Compound & Symmetry & Case & Functional & Remark & Result & lab value \\
\hline
rhombohedral GaAl$_{6}$As$_{5}$Sb$_{2}$ & R3m, no. 160 & - & PBEsol & - & volume per atom 25 Å^3/atom & - \\
dwornikite (H$_{2}$NiSO$_{5}$) & - & -1% uniaxial strain along [001] & PBE & - & volume per atom 10 Å^3/atom & unstrained H2NiSO5 (C2/c): volume 9.52 Å³/atom (273 K, diffraction) \\
orthorhombic FePtNi$_{6}$ & Pmm2, no. 25 & - & MACE-MPA-0 (machine-learned potential) & - & heat of formation -0.1 eV per atom & - \\
pyrochlore Y$_{2}$Mn$_{2}$O$_{7}$ & - & +1.5% biaxial strain in the (001) plane & SevenNet-l3i5 (machine-learned potential) & - & E$_{strained}$ − E$_{unstrained}$ 5.184 meV atom⁻¹; ⟨σ$_{∥}$⟩ (tension positive) 4.738 GPa & - \\
monoclinic GeSi$_{11}$ & Cm, no. 8 & +3.6% biaxial strain in the (001) plane, other dimensions held & optB88-vdW & - & electron effective mass m* 0.29 m_0 & - \\
NaFeO2 & C2/m & +2% uniaxial strain along [001] & r2SCAN & doubtful & E$_{strained}$ − E$_{unstrained}$ 2.061 meV atom⁻¹; σ (uniaxial, tension positive) 3.356 GPa & - \\
PbFeO3 & Pm-3m & - & PBEsol & - & N(E) within ~0.2 eV of E$_{F}$ 0.334 states/eV per atom; degree of spin polarisation around E$_{F}$ -3.87 %; largest atomic spin magnetic moment 2.718 μB & PbFeO3 (charge-ordered orthorhombic perovskite superstructure, Cmcm): ordered moment 3.8 μB (for Fe, 2 K, neutron powder diffraction) \\
monoclinic YScO$_{3}$ & P2/m, no. 10 & - & SevenNet-0 (machine-learned potential) & - & volume per atom 13 Å^3/atom & - \\
monoclinic MgCd$_{4}$Zn$_{3}$O$_{8}$ & Pm, no. 6 & +2.4% uniaxial strain along [001] & HSE06@PBE & - & calculated direct gap E$_{g}$,dir 1.762 eV & - \\
SnSi7 & Pm & +0.75% biaxial strain in the (100) plane & GFN1-xTB (tight binding) & - & frequency of the lowest Γ-point optical mode (negative values denote imaginary frequencies) 45.47 1/cm & - \\
rhombohedral GeSi$_{3}$ & R3m, no. 160 & at 2 GPa & PET-OMAD-S (machine-learned potential) & - & frequency of the lowest Γ-point optical mode (negative values denote imaginary frequencies) 79.97 1/cm & - \\
trigonal Cd$_{3}$ZnS$_{4}$ & P3m1, no. 156 & - & PBEsol & - & heat of formation -0.7 eV per atom & - \\